Calculated properties

Compound  Space group  Functional  Result  observed
LaY2SbN  Cmcm  DFT-r2SCAN  crystal density 6.27 g/cm^3; E_coh 5.12 eV atom⁻¹; total DOS at the Fermi energy 0.414 per eV per atom  -
MgBe3TeSe3  Pmn21  DFT-r2SCAN  compression modulus 65 GPa  -
Hg1 K1 Na1 Te1  No. 216  G0W0 with spin-orbit coupling  calculated band gap E_g 2.25 eV  -
B5 Ca14 N15 Na1  No. 75  DFT-r2SCAN  compression modulus 86 GPa  -
tetragonal dysprosium digermanate  -  DFT-PBEsol  formation enthalpy -2.69 eV atom⁻¹  -
C1 La32 Te23  No. 82  DFT-r2SCAN  net magnetic moment μ 0.00 μB per atom  -
Ca7 Cu8 Mg1 N8  No. 119  DFT-r2SCAN  compression modulus 104 GPa  -
Ba2 O9 Sr3  No. 12  DFT-r2SCAN  average volume per atom 15.7 Å^3/atom  -
Cs1 Ga2 Pd1  No. 166  r2SCAN+rVV10  formation enthalpy -0.36 eV atom⁻¹  -
B2 Hf1 O6 Sr1(101̄4) surface  No. 167  band alignment in G0W0 (on r2SCAN's bands)  G₀W₀ ionization energy (IE) of the lowest-energy facet 9.47 eV; E_vac − E_CBM (G0W0, most stable face) 1.22 eV  -
Ge4 Sn13  No. 227  DFT-r2SCAN  formation enthalpy 0.06 eV atom⁻¹  -
La5Bi3  P63/mcm  r2SCAN+rVV10  compression modulus 54 GPa  -
Bi1 Nb1 Ni4  No. 129  DFT-r2SCAN  formation enthalpy -0.17 eV atom⁻¹  -
N10 Si2 Ta2 Ti5  No. 164  DFT-r2SCAN  crystal density 6.94 g/cm^3; energy relative to competing phases 32 meV/atom; E_coh 6.69 eV atom⁻¹; total DOS at the Fermi energy 0.21 per eV per atom  -
Bi2 O5 Zn1  No. 61  DFT-HSE06  calculated band gap E_g 1.40 eV  -
Al3 Cu2 Pd1 Rh1 Zn1  No. 160  HSEsol  average volume per atom 13.1 Å^3/atom  -
YVO4  I41/amd  DFT-HSE06  average volume per atom 13.2 Å^3/atom  volume = 13.28 Å³/atom (diffraction)
Ga1 S3 Sr1 Y3(100) surface  No. 221  DFT-r2SCAN  E_surf 0.72 J/m²  -
τ1-Fe₃Al₃Si₂(010) surface  -  DFT-r2SCAN  E_surf 1.75 J/m²  -
Br2 F2 Pt1  No. 65  G0W0 from r2SCAN  bandgap calculated with G0W0 1.93 eV  -
Lu15 O48 Pb1 Tc1 W7  No. 1  r2SCANh  calculated band gap E_g 1.84 eV  -
I5 Sn1 Y1  No. 12  DFT-r2SCAN  compression modulus 7 GPa  -
Hg8 Mo7 O32 V1  No. 3  DFT-r2SCAN  average volume per atom 13.7 Å^3/atom  -
AcNi5  P6/mmm  DFT-r2SCAN  crystal density 9.89 g/cm^3; energy relative to competing phases -25 meV/atom; E_coh 4.62 eV atom⁻¹; total DOS at the Fermi energy 0.73 per eV per atom  -